| Formula | Symmetry | System | Functional | Remark | Result | observed |
|---|---|---|---|---|---|---|
| cubic Mg3 Ni1 O4 | Pm-3m | - | PBEsol | not the ground state | volume 9 A^3/atom | - |
| hexagonal Hf2 V1 | P-6m2 | - | SevenNet-0 (machine-learned potential) | - | elastic stiffness constant C44 15.77 GPa; ν_VRH 0.409; speed of sound (longitudinal, polycrystalline) 3.393 km/s; transverse acoustic velocity v_T in polycrystalline form 1.332 km/s; elastic-constant Debye temperature T_D 166.9 K | - |
| tetragonal Ag1 F2 Li1 | P4/mmm | - | SevenNet-0 (machine-learned potential) | - | G_VRH 10.17 GPa; Young's modulus E in the Hill approximation 28.71 GPa; elastic stiffness constant C11 60.63 GPa; elastic stiffness constant C12 45.34 GPa; elastic stiffness constant C13 48.30 GPa; elastic stiffness constant C33 89.59 GPa | - |
| rutile SnO2 | - | biaxially strained by -1.2% in the (110) plane | LAK | - | volume 12 A^3/atom | unstrained SnO2 (P42/mnm): volume 11.92 Å³/atom (diffraction) |
| face-centered cubic Al | - | - | revPBE | - | elastic stiffness constant C44 30.39 GPa; ν_VRH 0.341; speed of sound (longitudinal, polycrystalline) 6.510 km/s; transverse acoustic velocity v_T in polycrystalline form 3.202 km/s; elastic-constant Debye temperature T_D 418.4 K | C44 28.3 GPa (at room temperature, on a single crystal), Poisson's ratio 0.34 (pure, soft), longitudinal speed of sound 6.4 km/s (plate (bulk) velocity), transverse speed of sound 3.111 km/s (298 K, quasi-isotropic), Debye temperature 394 K (fcc, mean value) |
| Ge3C | P3m1 | -2.4% uniaxial strain along [11-20] | PBEsol | - | D(E) averaged from about 0.2 eV below to about 0.2 eV above E_F 0.184 states/eV per atom; strain energy 3.820 meV per atom; axial stress under uniaxial loading (tensile positive) -2.785 GPa | - |
| orthorhombic Hf1 Nb3 O8 | Immm | - | PBE | - | E_f -2.7 eV per atom | - |
| hexagonal CsMgCl3 | P6_3/mmc | +1% biaxial (0001) strain at constant perpendicular cell length | PBE | - | lowest ω_opt(Γ) (< 0 if imaginary) 26.85 cm^-1; average electronic part of the relative permittivity 2.589 | - |
| trigonal As1 In2 Sb1 | P3m1 | - | PBE | without LO-TO splitting | top zone-centre optical mode 197 cm^-1 | - |
| C | R-3m | -2% biaxial strain in the (0001) plane | LDA | - | strain energy 29.27 meV per atom; average in-plane stress (tensile positive) -27.85 GPa | - |
| hexagonal N3 Nb2 Ta1 | P-62m | - | optB88-vdW | doubtful: it includes the strain energy of another functional's geometry | E_f -1.4 eV per atom | - |
| LuV4Si2 | P42/mnm | - | PBE | - | magnetization M 0.0 μB per atom | - |
| Pt1 Se2 | - | nanosheet | HSE06 | - | theoretical smallest valence-to-conduction band gap at the same k-point 2.093 eV | - |
| orthorhombic C2 Ge2 Nb1 Si3 | Cmm2 | - | r2SCAN | - | E_f 0.3 eV per atom | - |
| PbTiO2S | P4/mmm | - | MACE-MPA-0 (machine-learned potential) | - | volume 16 A^3/atom | - |
| monoclinic N4 O1 S1 Ti4 | Cm | [001]–[010] shear strain: +3.38% | GLLB-SC | - | theoretical smallest valence-to-conduction band gap at the same k-point 3.634 eV | - |